1T-HfS2 [P-3m1] by PBE+D3(BJ) -> calculated direct gap Eg,dir 1.791 eV
wurtzite gallium phosphide, +0.5% uniaxial strain along [1-100] by HSE06@PBE -> calculated direct gap Eg,dir 2.105 eV [observed: GaP (P63mc): band gap 2.19 eV (nanostructure, film, 10 K, photoluminescence excitation)]
Hf1 S8 Zr3 [P-4m2, tetragonal], at 1.5 GPa by GFN1-xTB (tight binding) -> calculated direct gap Eg,dir 0.665 eV
beta-Li3N [P63/mmc] by HSE06@PBE -> calculated direct gap Eg,dir 3.367 eV